[r2SCAN meta-GGA] TaMo3Ru10Co2 in I4/mmm, at 2.5 GPa: lattice constant a = 5.381 Å, lattice constant c = 15.08 Å, density = 12.15 g/cm³, mean distance to the nearest neighbour = 2.637 Å, shortest distance from Ru to its first shell of neighbours = 2.617 Å, longest distance from Ru to its first shell of neighbours = 2.746 Å
[r2SCAN meta-GGA] Y₂Hg₂In in P4/mbm: lattice constant a = 7.916 Å, lattice constant c = 4.062 Å, density = 9.054 g/cm³, mean distance to the nearest neighbour = 2.991 Å, shortest distance from In to its first shell of neighbours = 3.104 Å, longest distance from In to its first shell of neighbours = 3.104 Å
[DFT (PBEsol)] 6H-ZnS: lattice constant a = 3.787 Å, lattice constant c = 18.59 Å, density = 4.205 g/cm³, mean distance to the nearest neighbour = 2.320 Å [expt.: a = 3.82, c = 18.71 Å (6H), density 4.099 g/cm³ (6H)]
[r2SCAN+D3(BJ)] SbTeSe4 in C2/c: lattice constant a = 13.43 Å, lattice constant b = 7.773 Å, lattice constant c = 12.56 Å, density = 5.824 g/cm³, mean distance to the nearest neighbour = 2.791 Å, β of the conventional cell = 100.4 °
[DFT (PBEsol)] Rh₅Co in P3̄m1, biaxial ε∥ = -0.5%, (0001) plane: lattice constant a = 2.640 Å, lattice constant c = 12.90 Å, density = 12.23 g/cm³, mean distance to the nearest neighbour = 2.595 Å, shortest distance from Rh to its first shell of neighbours = 2.550 Å, longest distance from Rh to its first shell of neighbours = 2.689 Å
[r2SCAN meta-GGA] Zr₆IrSe₂ in P6̄2m: lattice constant a = 7.562 Å, lattice constant c = 3.645 Å, density = 8.256 g/cm³, mean distance to the nearest neighbour = 2.788 Å
[HSE06 hybrid DFT] HfGeN2O in Cc: lattice constant a = 10.17 Å, lattice constant b = 6.168 Å, lattice constant c = 5.409 Å, density = 5.776 g/cm³, mean distance to the nearest neighbour = 1.818 Å, β of the conventional cell = 90.42 °
[r2SCAN meta-GGA] TaPb2 in Fddd: lattice constant a = 5.860 Å, lattice constant b = 9.987 Å, lattice constant c = 19.86 Å, density = 13.61 g/cm³, mean distance to the nearest neighbour = 2.948 Å
[r2SCAN+rVV10] HfZr₄Se₅Te₅ in P3m1, +1.5% axial strain in the [11̄00] direction: lattice constant a = 3.928 Å, lattice constant c = 32.39 Å, density = 6.101 g/cm³, mean distance to the nearest neighbour = 2.774 Å, shortest distance from Te to its first shell of neighbours = 2.866 Å, longest distance from Te to its first shell of neighbours = 2.930 Å
[r2SCAN+D3(BJ)] BiSe₂ in C2/m, biaxial ε∥ = -0.75%, (001) plane: lattice constant a = 16.61 Å, lattice constant b = 4.131 Å, lattice constant c = 12.10 Å, density = 7.364 g/cm³, mean distance to the nearest neighbour = 2.606 Å, shortest distance from Se to its first shell of neighbours = 2.350 Å
[HSE06+D3] OCl₂ in I4₁/amd, external pressure of 0.5 GPa: lattice constant a = 7.688 Å, lattice constant c = 9.503 Å, density = 2.055 g/cm³, mean distance to the nearest neighbour = 1.680 Å, shortest distance from O to its first shell of neighbours = 1.680 Å, longest distance from O to its first shell of neighbours = 1.680 Å
[r2SCAN meta-GGA] SrTi₃O₇ in P2₁/m, -2% axial strain in the [100] direction: lattice constant a = 6.511 Å, lattice constant b = 3.835 Å, lattice constant c = 10.78 Å, density = 4.271 g/cm³, mean distance to the nearest neighbour = 1.904 Å, shortest distance from O to its first shell of neighbours = 1.767 Å
[r2SCAN meta-GGA] wurtsalt ZnZrN₂: lattice constant a = 3.279 Å, lattice constant c = 5.275 Å, density = 6.242 g/cm³, mean distance to the nearest neighbour = 2.035 Å
[HSE06 hybrid DFT] BeCuGaSe₃ in P1, ordered, space group Cm, 71% unlike pairs: lattice constant a = 3.843 Å, lattice constant b = 5.508 Å, lattice constant c = 6.669 Å, density = 5.160 g/cm³, mean distance to the nearest neighbour = 2.286 Å
[HSE06 hybrid DFT] Pb4Sn3S6Se in Cm, -2% uniaxial strain along [010] (remark: doubtful: the cells may differ in a second way, such as a distortion that only some of them made, so their differences needn't come from the stated change): lattice constant a = 14.34 Å, lattice constant c = 12.61 Å, shortest distance from Pb to its first shell of neighbours = 2.824 Å, longest distance from Pb to its first shell of neighbours = 3.205 Å, mean transverse strain = 0.884 %
[r2SCAN meta-GGA] Hf6NO in P-3: lattice constant a = 5.564 Å, lattice constant c = 15.43 Å, density = 13.26 g/cm³, mean distance to the nearest neighbour = 2.231 Å, shortest distance from N to its first shell of neighbours = 2.218 Å, longest distance from N to its first shell of neighbours = 2.237 Å
[r2SCAN meta-GGA] Cu₁₂Ga₃Ge in Fmm2, biaxial ε∥ = -0.5%, (100) plane: lattice constant a = 8.398 Å, lattice constant b = 10.31 Å, lattice constant c = 8.968 Å, density = 8.935 g/cm³, mean distance to the nearest neighbour = 2.564 Å, shortest distance from Ga to its first shell of neighbours = 2.561 Å
[r2SCAN meta-GGA] GaAl₄BP₆ in Cm: lattice constant a = 19.60 Å, lattice constant b = 3.737 Å, lattice constant c = 6.187 Å, density = 2.743 g/cm³, mean distance to the nearest neighbour = 2.237 Å, β of the conventional cell = 90.10 °
[r2SCAN meta-GGA] AuIn₂ in Pnma, biaxial ε∥ = -1%, (010) plane: lattice constant a = 7.444 Å, lattice constant b = 4.228 Å, lattice constant c = 8.530 Å, density = 10.55 g/cm³, mean distance to the nearest neighbour = 2.807 Å, shortest distance from In to its first shell of neighbours = 2.743 Å [expt.: unstrained AuIn2 (Fm-3m): density 10.3 g/cm³]
[r2SCAN meta-GGA] Sc₂ZrPd in P4/mmm: lattice constant a = 3.320 Å, lattice constant c = 7.551 Å, density = 5.736 g/cm³, mean distance to the nearest neighbour = 2.932 Å
[r2SCAN meta-GGA] Sr₂Ge₃Se₈ in C2/m, external pressure of 4 GPa: lattice constant a = 14.45 Å, lattice constant b = 7.372 Å, lattice constant c = 6.424 Å, density = 5.220 g/cm³, mean distance to the nearest neighbour = 2.572 Å, shortest distance from Ge to its first shell of neighbours = 2.485 Å
[DFT (PBEsol)] hexagonal La2O3 in P-3m1: lattice constant a = 3.905 Å, lattice constant c = 6.036 Å, density = 6.789 g/cm³, mean distance to the nearest neighbour = 2.418 Å, shortest distance from O to its first shell of neighbours = 2.348 Å, longest distance from O to its first shell of neighbours = 2.697 Å [expt.: a = 3.937, c = 6.132 Å (P-3m1 lanthanum oxide, powder XRD), density 6.51 g/cm³ (theoretical full density)]
[r2SCAN meta-GGA] TiNb₄ in I4/m, external pressure of 6 GPa: lattice constant a = 7.256 Å, lattice constant c = 3.264 Å, density = 8.107 g/cm³, mean distance to the nearest neighbour = 2.778 Å, shortest distance from Ti to its first shell of neighbours = 2.850 Å, longest distance from Ti to its first shell of neighbours = 3.264 Å
[HSE06 hybrid DFT] HgZn₄SeTe₄ in Cm, external pressure of 4.5 GPa: lattice constant a = 22.02 Å, lattice constant b = 4.221 Å, lattice constant c = 5.952 Å, density = 6.551 g/cm³, mean distance to the nearest neighbour = 2.537 Å, shortest distance from Se to its first shell of neighbours = 2.428 Å